Calculated properties

barium zinc oxysulfide (BaZnOS) (space group No. 63), +1.2% biaxial strain in the (100) plane by PBE0@PBE => computed E_g 4.24 eV [experiment: unstrained BaZnOS (Cmcm): optical gap = 3.9 eV (give or take 0.3, at an unstated temperature, by diffuse-reflectance spectroscopy)]
CoFeLa2Si2 (space group No. 115) by LDA (remark: doubtful: it includes the strain energy of another functional's geometry) => enthalpy of formation -0.63 eV per atom
AuInLi6S4 (space group No. 148) by PBEsol => electron effective mass 0.55 m_0
Ni2CoMo (space group No. 216) by PBEsol => magnetization M 0.20 Bohr magnetons per atom
NbHf5 (space group No. 25) by PBEsol => cell volume per atom 20.7 A^3/atom
high-temperature tetragonal niobium oxyphosphate, -1% biaxial strain in the (001) plane by PET-OMat-S (machine-learned potential) (remark: without LO-TO splitting) => highest-frequency Γ mode without LO–TO splitting 1151 cm^-1
L12 Co3Ta by PBE => calculated density 12.36 g/cm3, mean NN distance 2.571 angstrom, lattice parameter a 3.636 angstrom, ⟨d_NN⟩ (Co site, 12-fold coordination) 2.571 angstrom [experiment: density = 12.25 g/cm³ (α, Cu3Au type, X-ray density, metastable phase, X-ray diffraction), a = 3.67 Å (diffraction)]
InGaAl2N4 (space group Pmm2) by PBEsol (remark: without LO-TO splitting) => highest-frequency Γ mode without LO–TO splitting 702 cm^-1
MgCdZnO3 (space group P3m1), +4.5% uniaxial strain along [0001], other dimensions held by PET-OMAD-S (machine-learned potential) (remark: without LO-TO splitting) => highest-frequency Γ mode without LO–TO splitting 539 cm^-1
ordered BaHf0.5Zr0.5O3 (space group No. 123) by PBEsol (remark: doubtful) => m_h* (harmonic average over directions) 1.163 m_0
Al7PAs6 (space group No. 160) by SevenNet-0 (machine-learned potential) => compression modulus 72 GPa
CdI2-type platinum diselenide, -0.75% biaxial strain in the (0001) plane by PBE+D3(BJ) => lattice parameter a 3.744 angstrom, c 4.872 angstrom, calculated density 9.914 g/cm3, mean NN distance 2.520 angstrom, shortest Pt–X distance (X in the first shell) 2.520 angstrom, first-shell Pt bond distance (max.) 2.520 angstrom [experiment: unstrained PtSe2 (P-3m1): density = 9.53 g/cm³; unstrained PtSe2 (trigonal, C6, P-3m1): a = 3.724, c = 5.062 Å]
thallium manganese fluoride (TlMnF3) (space group No. 221), on the lattice of KMnF3 by MACE-MPA-0 (machine-learned potential) => compression modulus 70 GPa
AgCoO2 (space group R-3m), +1.5% uniaxial strain along [0001] by HSE06 (remark: doubtful: the step to a band edge, which was taken from another method's bands, may not hold here) => computed smallest valence-to-conduction band gap at the same k-point 3.280 eV
ordered Na0.5Li0.5CoO2 (space group No. 10) by PBEsol+U => electron effective mass 1.57 m_0
ordered Ta0.25Nb0.75As0.25P0.75 (space group No. 8), +3% biaxial strain in the (001) plane by LDA (remark: doubtful) => mean density of states in a window of roughly ±0.2 eV centred on E_F 0.160 states/eV per atom